DFT results

With r2SCAN, we obtain for MgHgZn$_{2}$TeSe$_{3}$ in Cm (+3% isotropic strain within the (001) plane) a hole effective mass (harmonic mean over directions) of 0.294 m0, a strain energy of 7.980 meV per atom and a mean in-plane normal stress in the tension-positive convention of 1.572 GPa. With HISS, we obtain for Mn2V3AlS8 in R-3m a highest spin magnetic moment among all atomic sites of 4.479 μ_B. With HSE06+D3(BJ), we obtain for C$_{2}$N$_{2}$O$_{6}$S$_{2}$ in C2/c (external pressure of 6 GPa) a calculated band gap of 5.3 eV. With GW (G₀W₀@r²SCAN), we obtain for C$_{4}$H$_{5}$AsO$_{4}$S in P$\bar{1}$ a calculated band gap of 4.9 eV. With r2SCAN, we obtain for Sc$_{3}$As$_{2}$Te in P6$_{3}$/mmc an average volume per atom of 22 Å^3/atom. With OFR2, we obtain for HfCo2NiSi5 in P3m1 (remark: doubtful: it includes the strain energy of another functional's geometry) an enthalpy of formation of -0.5 eV/atom. Calculations on V$_{6}$PdGa in Pm$\bar{3}$ with AM05 yield a N(E) within ~0.2 eV of E$_{F}$ of 1.745 states/eV per atom and a highest spin magnetic moment among all atomic sites of 0.002 μ_B. Calculations on Y6UO12 in R-3 with PBEsol+U+D3(BJ)-ATM (remark: doubtful) yield a hole effective mass (harmonic mean over directions) of 2.368 m0. Calculations on V$_{2}$Se$_{3}$Te in P$\bar{6}$m2 with PBEsol+SOC yield a N(E) within ~0.4 eV of E$_{F}$ of 0.564 states/eV per atom, a highest spin magnetic moment among all atomic sites of 0.906 μ_B and a magnitude of the largest atomic orbital magnetic moment of 0.019 μ_B. Calculations on scheelite-type zirconium orthosilicate (+1.5% isotropic strain within the (110) plane) with r2SCAN yield a hole effective mass (harmonic mean over directions) of 1.624 m0, a strain energy of 5.549 meV per atom and a mean in-plane normal stress in the tension-positive convention of 6.271 GPa. Calculations on C8H10N2O3 in Cc (at 8 GPa) with r²SCAN+D3(BJ) yield an average volume per atom of 7 Å^3/atom. Experiment gives C8H10N2O3 (Cc) at ambient pressure a volume of 10.17 Å³/atom (223 K, diffraction). With LDA, we obtain for BiTaSe4 in Pnna (remark: doubtful: it includes the strain energy of another functional's geometry) an enthalpy of formation of -0.4 eV/atom. Calculations on Ca$_{2}$Al$_{3}$Ga$_{5}$ in Amm2 (+2% isotropic strain within the (010) plane) with PBEsol yield a N(E) within ~0.2 eV of E$_{F}$ of 0.230 states/eV per atom and a mean in-plane normal stress in the tension-positive convention of 2.238 GPa. With r2SCAN, we obtain for Ti3WAl2 in P4/mmm an average volume per atom of 16 Å^3/atom. Calculations on Zr$_{2}$Ta$_{2}$C$_{3}$ in C2/m with r2SCAN yield an average volume per atom of 13 Å^3/atom. Calculations on InGaS$_{3}$ in P6$_{1}$ (-4.5% axial strain in the [0001] direction) with HSE12s yield a calculated E$_{g}$ (direct) of 3.397 eV. Measurements on unstrained InGaS3 (P61) find a band gap of 2.73 eV (imaging spectroscopic ellipsometry). Calculations on ZrSi$_{4}$C$_{5}$ in R3m with r2SCAN yield an enthalpy of formation of -0.2 eV/atom. Calculations on Ti2CrCoPt2Al2 in P4mm with r2SCAN (remark: doubtful) yield a total magnetic moment per atom of 0.1 μB per atom. With r2SCAN, we obtain for VNiSi in Pnma an average volume per atom of 12 Å^3/atom. Calculations on RuWMoO8 in Cm with r2SCAN yield a calculated band gap of 0.0 eV. With HSE06, we obtain for Au$_{8}$Ag$_{2}$InGa in C2/m (chemically ordered, Immm) a calculated band gap of 0.0 eV. With r2SCAN, we obtain for PbLa$_{2}$O$_{4}$ in Fd$\bar{3}$m a hole effective mass (harmonic mean over directions) of 1.036 m0. Calculations on CuGa$_{2}$Te$_{4}$ in I$\bar{4}$2m (relaxed from the Fmm2 structure) with r²SCAN+SOC yield an enthalpy of formation of -0.3 eV/atom. With PBEsol+DMFT, we obtain for SrRu$_{2}$Pb$_{2}$ in I4/mmm a largest lasting magnetic moment of any d shell in the paramagnetic regime of 0.162 μ_B, a largest instantaneous d-electron local moment of 1.484 μ_B and a quasiparticle mass enhancement factor m*/m$_{b}$ of 1.209.